HSE06 predicts that ordered Mg0.75Cd0.25Se [P-43m] has a calculated lowest direct bandgap of 2.99 eV. r2SCAN gives ScHfGe4 [Amm2] a volume per atom of 18.1 Å³/atom. DD-r²SCANH gives NaMgBO3 [C2/c] a minimum direct energy gap less the fundamental gap with the dielectric-dependent hybrid DD-r²SCANH of 0.00 eV. G0W0 from r²SCAN predicts that SrTi2O5 [Pnma] (start: r²SCAN) has a smallest vertical quasi-particle gap at the G₀W₀ level with an r²SCAN reference of 5.31 eV and an E_g,dir − E_g (G0W0 on r2SCAN) of 0.02 eV. r2SCAN gives VO(AsO4) [Cc] (remark: without LO-TO splitting) a highest Γ-point phonon frequency of 1084 1/cm. HSE06 predicts that Gd4Ga2O9 [P21/c] has a calculated lowest direct bandgap of 5.23 eV. r2SCAN predicts that Pd6Si [Cmcm] has a magnetic moment of 0.00 μB/atom. r2SCAN predicts that KInSe2 [I-42d] has a ρ of 3.96 g/cm3, a ΔE vs. competing phases of 36 meV atom⁻¹ and a cohesive energy (E_coh) of 3.15 eV/atom. r2SCAN predicts that TlY3O6 [R-3] has a magnetic moment of 0.00 μB/atom. PBEsol predicts that BaSiO3 [R-3m] (temperature: 300) has a κ_L along the c axis at room temperature from the phonon BTE with PBEsol of 8.26 W/(m K). r2SCAN gives LaFe9Si4 [I4/mcm] a compression modulus of 115 GPa. HSE06 predicts that TlAs [C2/m] has a calculated E_gap of 0.00 eV. When BaTiO3 (P63/mmc) is measured, the volume is 13.21 Å³/atom (296 K, diffraction). r2SCAN predicts that hexagonal BaTiO3 [P63/mmc] has a volume per atom of 13.2 Å³/atom. r2SCAN predicts that the (2-1-11) surface of Zr6N [P-31m] has a vacuum work function of 3.66 eV. r2SCAN gives TbBS3 [Pna21] a compression modulus of 62 GPa. Meep, on r²SCAN gives FeCo4Al [P3m1] a WGP extinction ratio at 365 nm of 29.3 dB and an optical transmission through the wire-grid polarizer (WGP) at 365 nm of 68 %.